## SnCsCl3 (R-3c)
r2SCAN+rVV10 results
volume: 33.4 Å³ per atom
measured: SnCsCl3 (Pm-3m): volume = 33.35 Å³/atom (diffraction)

## LaVN3 (P1)
DFT (r2SCAN) results
volume: 12.9 Å³ per atom

## CaAs2O6 (P-31m)
r2SCAN+rVV10 results
volume: 11.4 Å³ per atom

## Ir2CaSi2 (I4/mmm)
r2SCAN+rVV10 results
volume: 16.5 Å³ per atom